Simulation summary

- trigonal KRhS2 in P-3m1: revM06 calculated lowest direct band-gap energy E_dir 4.134 eV
- Zn3Al in P-6m2: HSE06 DOS within ~0.2 eV of EF 0.307 states/eV per atom
- rhombohedral Cd3ZnSTe3 in R3m: r2SCAN effective mass of electrons 0.11 m_0
- rhombohedral CoPdNi2 in R3m: PET-OMat-S (machine-learned potential) elastic modulus C44 66.12 GPa, polycrystalline Poisson's ratio ν (Hill average) 0.313, polycrystalline longitudinal sound velocity 5.517 km/s, speed of sound (shear waves, polycrystal) 2.876 km/s, Debye temperature from elastic wave velocities 417.4 K
- rhombohedral CdIn2SiO6 in R3: r2SCAN theoretical density 6.763 g/cc, mean NN distance 1.913 Å, cell length a 5.308 Å, cell parameter along the c axis 14.07 Å, Cd-site bond length averaged over the 3 nearest neighbours 2.166 Å
- Gd3ScO in Pm-3m, at 6 GPa: WC (remark: not the ground state) calculated band gap 0.00 eV
- orthorhombic PbMg2S2Se in Cmc21: HSE06 V/N 27.0 A^3/atom
- tetragonal LiCuGa2Se4 in I-4: PBEsol elastic modulus C13 44.08 GPa, elastic modulus C33 74.80 GPa, elastic modulus C44 31.01 GPa, polycrystalline Poisson's ratio ν (Hill average) 0.310, polycrystalline longitudinal sound velocity 4.132 km/s, speed of sound (shear waves, polycrystal) 2.168 km/s
- rhombohedral tellurium trioxide in R-3c, at 2 gigapascals: r2SCAN change in cell volume -1.794 %
- orthorhombic Sr2Mg2HfScPt4 in C222: r2SCAN theoretical density 9.082 g/cc, mean NN distance 2.813 Å, cell length a 6.160 Å, length of lattice vector b 11.83 Å, cell parameter along the c axis 6.161 Å, mean interatomic distance between scandium and its 4 nearest neighbouring atoms 2.738 Å
- BaSrInRh3O8 in R3m: PBEsol formation energy from the elements -1.48 eV/atom
- monoclinic ordered GeS0.5Te0.5 in Cm: PBEsol V/N 22.8 A^3/atom
- tetragonal CdLa3Y2 in P4/mmm: SevenNet-0 (machine-learned potential) B0 35 GPa
- orthorhombic CSe in Pnma, at 1.5 gigapascals: rVV10 (remark: without LO-TO splitting) highest optical phonon frequency at Γ 978 cm-1
- monoclinic KNN in Pm: PBEsol (remark: without LO-TO splitting) highest optical phonon frequency at Γ 848 cm-1
- trigonal W2HfSi2C5 in P3m1: r2SCAN (remark: without LO-TO splitting) highest optical phonon frequency at Γ 837 cm-1
- rhombohedral ordered ZnS0.4Se0.6 in R3m: r2SCAN theoretical density 4.864 g/cc, mean NN distance 2.386 Å, cell length a 3.928 Å, cell parameter along the c axis 48.13 Å, Zn-site bond length averaged over the 4 nearest neighbours 2.407 Å
- cubic VFeSb in F-43m: PBEsol (remark: without LO-TO splitting) highest optical phonon frequency at Γ 285 cm-1
- monoclinic CsAgAlF6 in C2: r2SCAN V/N 18.5 A^3/atom [expt.: CsAgAlF6 (Pnma): volume = 15.37 Å³/atom (diffraction)]
- tetragonal MgBePb2P4 in I-4: DD-PBE0 calculated band gap 0.62 eV
- trigonal In4Bi in P-3m1, +0.8% uniaxial strain parallel to [1-100]: PBEsol DOS within ~0.2 eV of EF 0.431 states/eV per atom, strain energy 0.160 meV atom⁻¹, uniaxial tensile stress (negative in compression) 0.259 GPa
- hexagonal TaMoSi in P-62m: MS2 formation energy from the elements -0.46 eV/atom
- trigonal Cd2Mg2SSe3 in P3m1: PBEsol (remark: doubtful) static dielectric constant κ 8.6
- orthorhombic BTeF in Amm2: rVV10 V/N 23.6 A^3/atom